First-principles data

[r2SCAN] orthorhombic CoAuSn8 (#21): atomic volume = 23.7 Å3/atom
[LDA] ZrCl4 (P2/c), +2.4% uniaxial strain along [100]: atomic volume = 25.1 Å3/atom [lab value: unstrained ZrCl4 (P2/c): volume 27.82 Å³/atom (diffraction)]
[PBEsol] monoclinic Pt3NiV2Si2 (#6): atomic volume = 13.7 Å3/atom
[r2SCAN] hcp Co (P63/mmc): atomic volume = 10.6 Å3/atom [lab value: volume 11.07 Å³/atom (diffraction)]